Simulation summary

As measured, ZnO (P63mc) has a C44 of 44 GPa (wurtzite, 298 K), a Poisson's ratio of 0.356 (wurtzite, Voigt average from measured single-crystal stiffnesses), a longitudinal speed of sound of 6.4 km/s (300 K), a transverse speed of sound of 2945 m/s, or 2.945 km/s (wurtzite) and a Debye temperature of 400 K (wurtzite, 300 K). MACE-MPA-0 (machine-learned potential) predicts that wurtzite ZnO (P63mc) has a C44 of 35.11 GPa, a Hill-averaged Poisson ratio of 0.361, a polycrystalline longitudinal elastic wave velocity v$_{l}$ of 5.826 km/s, a speed of sound (shear waves, polycrystal) of 2.715 km/s and a Debye temperature from elastic constants of 393.1 K.
PET-OMat-S (machine-learned potential) gives Pb$_{4}$HgPd (I422) (uniaxial strain ∥ [001]: -2%) a V/N of 27.0 Å3/atom.
PET-OMat-S (machine-learned potential) gives MoTaZr$_{2}$C$_{4}$ (C2/m) (+3% biaxial strain in (100), no Poisson relaxation) a ΔE vs. the undeformed cell of 39.73 meV per atom and an average in-plane stress (σ$_{xx}$ + σ$_{yy}$)/2 (tensile > 0) of 17.00 GPa.
r2SCAN+rVV10 gives VZrHf$_{2}$O$_{8}$ (C2/m) (remark: doubtful: it includes the strain energy of another functional's geometry) an E$_{f}$ of -3.47 eV/atom.
DFT (PBE) predicts that ThCr2Si2-type BaPd2As2 (I4/mmm) has a density of states at the Fermi level of 0.431 states/eV per atom.
PET-OMat-S (machine-learned potential) gives Co$_{3}$FeSe$_{8}$ (R$\bar{3}$) a G$_{Hill}$ of 69.18 GPa, a Hill-averaged Young's modulus of 171.5 GPa, a C11 of 199.4 GPa, a C12 of 61.37 GPa, a C13 of 69.17 GPa and a C33 of 188.2 GPa.
DFT (PBEsol) predicts that β-quartz silicon(IV) oxide (biaxially strained by +3% in the (0001) plane) has a ΔE vs. the undeformed cell of 10.48 meV per atom and an average in-plane stress (σ$_{xx}$ + σ$_{yy}$)/2 (tensile > 0) of 4.221 GPa.
hybrid DFT (HSE06) gives ZrAl$_{2}$BaO$_{6}$ (P4/mmm) a computed energy band gap of 2.98 eV.
vdW-DF-cx gives In$_{5}$N$_{2}$P$_{3}$ (Imm2) (uniaxial strain ∥ [100]: -2.25%) a V/N of 21.3 Å3/atom.
SevenNet-0 (machine-learned potential) gives MoGeSi (I4mm) an E$_{f}$ of -0.38 eV/atom.
DFT (PBE) gives Be3MnAu3Hg (R3) (remark: doubtful: it includes the strain energy of another functional's geometry) an E$_{f}$ of 0.02 eV/atom.
DFT (LDA) gives Ge$_{3}$Ga$_{2}$S$_{6}$ (R3m) a computed energy band gap of 0.00 eV.
Experiment gives WO3 (P21/c) at ambient pressure a smallest direct gap of 3.5 eV (direct optical gap, photoelectrochemical). DFT (LDA) predicts that h-tungstic oxide (P6/mmm) (external pressure of 1.5 GPa) has a computed E$_{g}$ (direct) of 1.377 eV.
rVV10 gives PtSnS$_{2}$Se$_{2}$ (P3m1) an a of 3.778 Å, a length of lattice vector c of 11.05 Å, a theoretical density of 6.517 g cm⁻³ and a ⟨d$_{NN}$⟩ of 2.592 Å.
DFT (PBEsol) gives ordered Zr$_{0.75}$Hf$_{0.25}$O$_{2}$ (Amm2) a V/N of 11.0 Å3/atom.
DFT (r2SCAN) gives NaHSO4 (P21/c) an electron effective mass m* of 0.55 m₀.
SevenNet-0+D3(BJ) (machine-learned potential) predicts that In8TeS3Se4 (P3m1) (+2% uniaxial strain along [1-100]) has a V/N of 29.1 Å3/atom.
r2SCAN0 gives TaVO$_{4}$ (P$\bar{4}$m2) a maximum site-projected spin moment of 1.896 μB.
Experimentally, unstrained MgH2 (alpha, rutile type, P42/mnm) has a refractive index of 1.96 (at 589.3 nm, along c, optical measurement). DFT (PBE) predicts that gamma-magnesium dihydride (Pbcn) (biaxially strained by -1% in the (001) plane) has a frequency of the lowest Γ-point optical mode (negative values denote imaginary frequencies) of 181.8 cm⁻¹, a mean high-frequency relative permittivity of 4.031 and an isotropically averaged refractive index n(λ → ∞) of 2.008.
As measured, PbTe (Fm-3m) has a smallest direct gap of 0.32 eV (rocksalt, 300 K). B3LYP gives rock-salt PbTe (Fm-3m) a computed E$_{g}$ (direct) of 1.627 eV.
GFN1-xTB (tight binding) predicts that SnSi$_{5}$C$_{6}$ (C2) has a computed energy band gap of 1.97 eV.
Experimentally, unstrained Zr (P63/mmc) has a volume of 23.28 Å³/atom (diffraction). PET-MAD-S 1.6 (machine-learned potential) predicts that alpha-zirconium (biaxially strained by -3.6% in the (0001) plane) has a V/N of 22.5 Å3/atom.
PBE+D3(BJ) predicts that NbPCl (P3m1) has an a of 3.316 Å, a length of lattice vector c of 5.912 Å, a theoretical density of 4.701 g cm⁻³ and a ⟨d$_{NN}$⟩ of 2.494 Å.
rVV10 predicts that a sheet of HfZrSe4 (+2% uniaxial strain along a shortest lattice vector) has an electron effective mass m* of 0.29 m₀.
optB88-vdW gives CdMgHF$_{3}$ (Cmcm) a hole effective mass m$_{h}$* harmonically averaged over directions of 2.215 m₀.
In the lab, BiI (C2/m) shows a band gap of 0.17 eV (roughly, a direct gap, at 80 K, by angle-resolved photoemission, on a single crystal). LDA (VWN) predicts that alpha-bismuth(I) iodide (C2/m) has a computed energy band gap of 0.48 eV.
Experimentally, LiCl (Fm-3m) has a highest zone-centre phonon of 201 cm⁻¹ (film, far-infrared transmission). DFT (r2SCAN) gives B1 lithium chloride (+4.5% biaxial strain in (110), no Poisson relaxation) (remark: without LO-TO splitting) a highest phonon wavenumber at q = 0 (without LO–TO splitting) of 151 cm⁻¹.
DFT (PBE) predicts that In$_{2}$CuAgSe$_{2}$S$_{2}$ (P$\bar{4}$) (biaxially strained by +1.6% in the (100) plane) has a computed energy band gap of 0.00 eV.
DFT (PBEsol) gives a two-dimensional crystal of BiSbTe$_{3}$ (+1.6% in-plane biaxial strain) a conduction band minimum below the vacuum level of 4.64 eV.
DFT (PBE) predicts that Fe6CuZn5B3 (Cmcm) has a magnetic moment per atom of 0.52 Bohr magnetons per atom.
PET-OMAD-S (machine-learned potential) predicts that W2MoSi6 (C222) (remark: without LO-TO splitting) has a highest phonon wavenumber at q = 0 (without LO–TO splitting) of 411 cm⁻¹.
MACE-MPA-0 (machine-learned potential) gives Sc2PbSnO6 (R-3) a bulk modulus of 128 GPa.